Simulation summary

compound  space group  theory  result  measured
rhombohedral KMg2Cd2As3  R-3m  r²SCAN+rVV10  average volume of potassium atoms by Bader partitioning 21.3 Å³; average volume of magnesium atoms by Bader partitioning 7.3 Å³; average volume of cadmium atoms by Bader partitioning 24.0 Å³; average volume of arsenic atoms by Bader partitioning 39.3 Å³  -
CsBiGeS4  P21/c  r²SCAN+rVV10  average volume per atom 28.3 A^3/atom  volume 28.72 Å³/atom (153 K, diffraction)
TlBiO2  C2/c  r²SCAN+rVV10  bulk elastic modulus 27 GPa  -
trigonal GdFeTeO6  P-31c  r²SCAN+U  energy above the convex hull 0.0 meV/atom; density ρ 6.32 g/cm³; formation energy with SOC -2.158 eV atom⁻¹  -
orthorhombic Ti2TaB  Cmcm  r²SCAN  DOS at EF 0.83 per eV per atom  -
monoclinic BaPdIn  C2/m  r²SCAN  single-crystal elastic constant C11 46.2 GPa; single-crystal elastic constant C12 33.0 GPa; single-crystal elastic constant C13 13.7 GPa; single-crystal elastic constant C22 69.9 GPa; single-crystal elastic constant C23 21.5 GPa; single-crystal elastic constant C33 51.7 GPa  -
monoclinic SrSnSi  C2/m  r²SCAN  bulk elastic modulus 45 GPa  -
triclinic Rb4Th2(P2Se6)3  P-1  r²SCAN+rVV10  nearest-neighbour bond length d(P–Se) 2.13 angstrom; nearest-neighbour bond length d(Th–Se) 2.99 angstrom; nearest-neighbour bond length d(Rb–Se) 3.37 angstrom  -
Ag3VS4  C2/c  r²SCAN shifted to the HSE06 gap  zero-frequency electronic refractive index 2.98; high-frequency dielectric constant 8.86; refractive index at a wavelength of 589 nm 3.63; optical birefringence (λ → ∞) 0.154; birefringence at a wavelength of 589 nm 0.748; direct absorption onset at α = 1 μm⁻¹ 1.67 eV  -
monoclinic C19H12O2S2  C2/c  HSE  calculated E_gap 3.40 eV  -
Sr2Pd4Sb3As  P-4m2  r²SCAN  average volume of strontium atoms by Bader partitioning 19.3 Å³; average volume of palladium atoms by Bader partitioning 22.0 Å³; average volume of antimony atoms by Bader partitioning 25.9 Å³; average volume of arsenic atoms by Bader partitioning 22.5 Å³  -
monoclinic C14H18Cl2N2S2  P2_1/c  r²SCAN+rVV10  electron effective mass 3.10 m₀  -